Computed values

ZnO (P63/mmc)
functional: PBE+D3(BJ)
density: 4.747 g/cm³
mean distance to the nearest neighbour: 1.886 Å
lattice constant a: 3.266 Å
lattice constant c: 6.162 Å
shortest distance from Zn to another atom: 1.886 Å
experimental value: ZnO (P63mc): density = 5.61 g/cm³ (theoretical density)

Si2SnGe (P-4m2)
functional: WC
formation energy: 0.11 eV/atom

YTaPt2 (Amm2)
functional: DFT-PBEsol
density of states within about 0.2 eV of the Fermi level: 0.605 states/eV per atom
mean Fermi velocity: 3.441 10⁵ m/s

Li2TaNbO6 (I4mm)
functional: HSE06@PBE
calculated smallest direct gap: 3.954 eV

AgBiOTe (P4/nmm)
functional: DFT-PBEsol
volume: 20.6 Å³/atom

HgP2 (P4_32_12)
functional: DFT-PBEsol
remark: without LO-TO splitting
highest zone-center phonon: 461 cm-1

Pt3Ag3SnSb (Pmm2)
functional: DFT-PBE
density of states within about 0.2 eV of the Fermi level: 0.436 states/eV per atom

BiInGa2O6 (R3)
functional: SevenNet-l3i5 (machine-learned potential)
formation energy: -1.54 eV/atom

Hf3Ni2Si3 (Cmcm), -3% biaxial strain in the (001) plane
functional: PET-OMat-S (machine-learned potential)
volume: 14.7 Å³/atom
experimental value: unstrained Hf3Ni2Si3 (Cmcm): volume = 15.35 Å³/atom (diffraction)

Au4NBr (P-43m)
functional: revPBE
lowest optical phonon at the zone centre (negative if imaginary): 16.62 cm⁻¹

ordered HgBr0.5I0.5 (I4mm), +1% biaxial strain in the (110) plane
functional: DFT (LDA)
volume: 30.6 Å³/atom

rock-salt BaTe
functional: DFT (LDA)
volume: 40.6 Å³/atom
experimental value: volume = 42.62 Å³/atom (diffraction)

WMoS2Se2 (P-6m2)
functional: PBE+D3(BJ)
lattice constant a: 3.214 Å
lattice constant c: 12.41 Å
density: 7.505 g/cm³
mean distance to the nearest neighbour: 2.469 Å
shortest distance from Se to its first shell of neighbours: 2.525 Å
longest distance from Se to its first shell of neighbours: 2.525 Å

ordered Cd0.5Zn0.5Cl2, 2D sheet, +2% biaxial strain in its plane
functional: optB88-vdW
ionization potential: 8.22 eV

BiTeI, 2D sheet, -0.75% biaxial strain in its plane
functional: DFT-PBE
mean distance to the nearest neighbour: 3.137 Å
height between the outermost atoms: 3.806 Å
shortest distance from I to its first shell of neighbours: 3.281 Å
longest distance from I to its first shell of neighbours: 3.281 Å

TaNb2N3 (P-62m)
functional: DFT-PBEsol
density of states within about 0.4 eV of the Fermi level: 0.200 states/eV per atom